First-principles data

According to DFT-HSE06, Ni2Ta5Ti (P-4m2) has a B0 of 206 GPa.
According to DFT-PBEsol, LiSr2RuO6 (I4/m) (remark: doubtful) has a B0 of 97 GPa.
At the SevenNet-l3i5 (machine-learned potential) level, B3 beryllium selenide shows a B0 of 79 GPa. Experimentally, it has a bulk modulus of 92.2 GPa (zinc blende (B3), powder, 300 K).
At the DFT-r2SCAN level, Co5Mn6Ge (Cmmm) shows a B0 of 104 GPa.
According to DFT-HSE06, ditantalum carbide (Ta2C) (Pnma) has a B0 of 282 GPa.
According to SevenNet-l3i5 (machine-learned potential), ZrSr5BaO8 (Immm) has a B0 of 84 GPa.
According to PET-OMat-S (machine-learned potential), TiRu2Co2Rh3 (Pmm2) has a B0 of 209 GPa.
According to PET-OMat-S (machine-learned potential), AlCu8 (I4/mmm) has a B0 of 137 GPa.
According to DFT-PBEsol, W3Nb4 (R-3m) has a B0 of 241 GPa.
At the DFT-PBEsol level, Co5Ge3 (P63/mcm) shows a B0 of 157 GPa.
According to DFT-PBEsol, MgGaAlSe2S2 (C2) has a B0 of 39 GPa.
According to MACE-MPA-0 (machine-learned potential), Au8CuTi (C2/m) has a B0 of 136 GPa.
According to PET-OMat-S (machine-learned potential), CuMgP (F-43m) has a B0 of 78 GPa.
According to MEAM (force field), Co4Cr (I4/m) has a B0 of 193 GPa.
At the DFT-PBEsol level, InNiRuZr (F-43m) shows a B0 of 174 GPa.
At the DFT-PBEsol level, La2CrAl3 (P63/mmc) shows a B0 of 69 GPa.
At the DFT-HSE06 level, ZrVMoGe2 (Pmc21) shows a B0 of 175 GPa.
According to MACE-MPA-0 (machine-learned potential), AlFe5Mn2 (I4/mmm) has a B0 of 141 GPa.
At the PET-OMat-S (machine-learned potential) level, Co2Ni (I4/mmm) shows a B0 of 174 GPa.
At the DFT-PBEsol level, GaNa2BO4 (I-4) shows a B0 of 102 GPa.
According to DFT-PBEsol, CaIrB (C2/m) has a B0 of 103 GPa.
At the PET-MAD-S 1.6+D3(BJ) (machine-learned potential) level, Ga4Al2SeS5 (Cm) shows a B0 of 38 GPa.
At the MACE-MPA-0 (machine-learned potential) level, AlBaAsPO8 (P3m1) shows a B0 of 73 GPa.
At the PBE0 level, TiCsTe2 (C2/c) shows a B0 of 11 GPa.
At the PBE0-1/3 level, Au3Ba6Sb2As (Immm) shows a B0 of 35 GPa.
According to EAM (force field), CuAu7Ag2 (Pm) has a B0 of 153 GPa.
According to PET-OMAD-S (machine-learned potential), AuPt2Ru (R-3m) has a B0 of 243 GPa.
According to DFT-PBEsol, Ru4Nb4CN3 (I4mm) has a B0 of 307 GPa.
At the DFT-r2SCAN level, FeZr5HfAs2 (Amm2) shows a B0 of 128 GPa.
According to DFT (LDA), PtPd5Fe2 (I4/mmm) has a B0 of 231 GPa.
According to PET-OMat-S (machine-learned potential), Co4Cr3MnGe4 (C2/m) has a B0 of 168 GPa.
According to MACE-MPA-0 (machine-learned potential), Rh3TiSc2 (P4/mmm) has a B0 of 144 GPa.